At the HSE06@PBE level, SnGe$_2$SiO$_8$ (space group C2, no. 5) (+3% biaxial strain parallel to (100), zero out-of-plane strain) shows a theoretical energy band gap of 4.8 eV.
At the DFT (PBE) level, La$_2$Pd$_4$Ga$_3$Al$_3$ (space group P6/mmm, no. 191) shows a theoretical energy band gap of 0.0 eV.
According to HSE06@PBE, LaAlTa$_2$S$_8$ (space group Cm, no. 8) ((001) plane strained biaxially by -2%) has a theoretical energy band gap of 1.8 eV.
At the DFT (PBE) level, ordered W$_{0.75}$Mo$_{0.25}$Se$_2$ (space group P-6m2, no. 187) (uniaxial strain ε = +3% along [11-20]) shows a theoretical energy band gap of 0.9 eV.
According to DFT (PBE), an atomically thin sheet of HfSnSe$_4$ (uniaxial strain ε$_{xx}$ = +2%, x ∥ shortest lattice vector) has a theoretical energy band gap of 0.0 eV.
According to optB88-vdW, HfSiC$_2$ (space group P6$_3$mc, no. 186) (uniaxial strain ε = -3% along [11-20]) has a theoretical energy band gap of 0.9 eV.
At the HSE06@PBE level, potassium niobate (space group Pm-3m, no. 221) shows a theoretical energy band gap of 3.4 eV.
At the rev-vdW-DF2 level, SnGeSSe (space group Pmn2$_1$, no. 31) shows a theoretical energy band gap of 0.8 eV.
At the mBJ level, GeWO$_5$ (space group Pmc2$_1$, no. 26) shows a theoretical energy band gap of 0.4 eV.
According to DFT-LDA, TiNbN$_2$ (space group P4/mmm, no. 123) (uniaxial strain ε = +0.5% along [001]) has a theoretical energy band gap of 0.0 eV.
According to hybrid DFT (HSE06), a sheet of W2S3Se has a theoretical energy band gap of 2.3 eV.
According to HSEsol, Cs4PbCl6 (space group R-3c) (-0.8% biaxial strain in the (11-20) plane) has a theoretical energy band gap of 5.2 eV. Experiment gives unstrained Cs4PbCl6 (R-3c) an optical gap of 4.37 eV (optical absorption).
According to DFT (r2SCAN), ordered Ta$_{0.5}$Nb$_{0.5}$C (space group Pmmn, no. 59) (at the lattice parameters of TaNbN$_2$) has a theoretical energy band gap of 0.0 eV.
At the DFT-LDA level, ScB2N3 (space group Cm) (+0.5% biaxial strain in the (001) plane) shows a theoretical energy band gap of 0.4 eV.
At the HSE06@PBE level, tantala (space group Cmmm, no. 65) shows a theoretical energy band gap of 4.0 eV. In the lab, Ta2O5 (phase not stated) shows a band gap of 4.2 eV (300 K).
According to revPBE, Na$_2$TiWO$_6$ (space group R3, no. 146) (uniaxial strain ε = -1.5% along [11-20]) has a theoretical energy band gap of 2.1 eV.
According to GFN1-xTB (tight binding), WMo2S4Se2 (space group P3m1) (remark: doubtful: it relaxed to a cell whose proportions differ from the given one's by over 8%) has a theoretical energy band gap of 0.4 eV.
At the r²SCAN+rVV10 level, fluorite-type Al$_2$Cu shows a theoretical energy band gap of 0.0 eV. Measurements on Al2Cu (Al2Cu type, I4/mcm) find a band gap of 0 eV (a metal, no gap).
According to HSE06@PBE, HfSnSi$_2$O$_8$ (space group I-4m2, no. 119) ((001) plane strained biaxially by -3.6%) has a theoretical energy band gap of 4.9 eV.
At the DFT (PBE) level, Cu$_6$In$_3$Al$_2$GaO$_{12}$ (space group P-31m, no. 162) ((0001) plane strained biaxially by -1%) shows a theoretical energy band gap of 0.6 eV.
According to AM05, NiCo$_2$CuAl$_2$ (space group P-4m2, no. 115) has a theoretical energy band gap of 0.0 eV.
At the PBE0 level, BeZn$_2$SSe$_2$ (space group P3m1, no. 156) shows a theoretical energy band gap of 3.7 eV.
According to HSE06@PBE, ordered Mg$_{0.5}$Zn$_{0.5}$O (space group Pmn2$_1$, no. 31) has a theoretical energy band gap of 3.7 eV. In experiments on Mg0.5Zn0.5O (alloy), the band gap is 4.5 eV (film).
According to HSE06@PBE, PbGeO$_2$ (space group Cm, no. 8) (2 GPa) has a theoretical energy band gap of 2.2 eV.